{"formula": "YNa2AsO4", "sg": "P2/m, no. 10", "xc": "SevenNet-l3i5 (machine-learned potential)", "lowest ω_opt(Γ) (< 0 if imaginary) [cm^-1]": -335.1}
{"formula": "Zn7SeTe6", "sg": "R3m, no. 160", "xc": "LDA", "average volume per atom [A^3/atom]": 26.5}
{"formula": "LuPdCuSn", "sg": "F-43m", "xc": "r2SCAN", "DOS near EF (about ±0.2 eV) [states/eV per atom]": 0.305, "mean Fermi velocity ⟨vF⟩ [10⁵ m/s]": 6.816}
{"formula": "WC-type VN", "xc": "OFR2", "average volume per atom [A^3/atom]": 8.5, "experiment": "VN (Fm-3m): volume 8.82 Å³/atom (293 K, diffraction)"}
{"formula": "Co2ZrLaSi2", "sg": "P-3m1, no. 164", "xc": "PBEsol", "ΔEf [eV/atom]": -0.74}
{"formula": "SnRh3", "sg": "Pm-3m, no. 221", "xc": "MACE-MPA-0 (machine-learned potential)", "θD from elastic constants [K]": 349.6}
{"formula": "HfLa4", "sg": "R-3m, no. 166", "case": "at 2 GPa", "xc": "PBEsol", "average volume per atom [A^3/atom]": 28.8}
{"formula": "BiCa4Te2Br", "sg": "I4/mmm, no. 139", "xc": "HSEsol", "average volume per atom [A^3/atom]": 31.3}
{"formula": "Hf2ZrTi3N6", "sg": "C2/m", "case": "-0.8% uniaxial strain along [100]", "xc": "r2SCAN", "longest Hf bond length in the first coordination shell [Å]": 2.224, "mean strain normal to the load axis [%]": 0.202}
{"formula": "AgLiB2Se4", "sg": "I-4, no. 82", "case": "on the lattice of LiAgB2S4", "xc": "r2SCAN", "remark": "without LO-TO splitting", "highest optical phonon frequency at Γ [cm^-1]": 701}
{"formula": "Pd5Ge7", "sg": "I4mm, no. 107", "xc": "vdW-DF", "calculated energy gap [eV]": 0.00}
{"formula": "monoclinic Lu2O3", "sg": "C2/m", "xc": "PET-OMat-S (machine-learned potential)", "average volume per atom [A^3/atom]": 12.8, "experiment": "Lu2O3 (I213): volume 14.02 Å³/atom (diffraction)"}
{"formula": "Cd2Si2PSb3", "sg": "C2, no. 5", "xc": "r2SCAN", "lowest ω_opt(Γ) (< 0 if imaginary) [cm^-1]": 43.65}
{"formula": "TaIn2AsO8", "sg": "Cmmm, no. 65", "xc": "r2SCAN+D3(BJ)", "ΔEf [eV/atom]": -2.02}
{"formula": "TaAu4", "sg": "C2/m", "xc": "SevenNet-l3i5 (machine-learned potential)", "remark": "doubtful: it relaxed to a cell whose proportions differ from the given one's by over 8%", "ΔEf [eV/atom]": -0.01}
{"formula": "Sc2GeSb2Te7", "sg": "P-3m1", "case": "+1% biaxial strain in the (0001) plane", "xc": "rVV10", "lowest ω_opt(Γ) (< 0 if imaginary) [cm^-1]": 14.65}